Calculated properties

| compound | space group | case | experiment | method | result |
|---|---|---|---|---|---|
| Bi2Si4O11 | P1 | - | - | HSE06 | theoretical minimum direct band gap 6.00 eV |
| alpha-titanium silicon carbide | - | (10-10)-oriented surface | - | r2SCAN | surface energy 2.07 J/m2 |
| Li2CaSiO4 | I-42m | - | - | HSE06 | theoretical energy band gap 7.30 eV |
| CdBe7Ge7SiN16 | P1 | - | - | r²SCANh | volume 9.5 Å³/atom |
| InSe | I4/mcm | - | InSe (R3m): formation enthalpy = -118 kJ/mol (at 298 K) | r²SCAN+rVV10 | ΔE_f -0.56 eV atom⁻¹ |
| Ni7IrAs7TeSe8 | P1 | - | - | OFR2 | ΔE_f -0.34 eV atom⁻¹ |
| molybdenum trioxide | R-3 | - | - | r²SCAN+U | bulk modulus K 36 GPa |
| B2AsP | Pmc2_1 | (110)-oriented surface | - | r²SCAN+rVV10 | surface energy 1.58 J/m2 |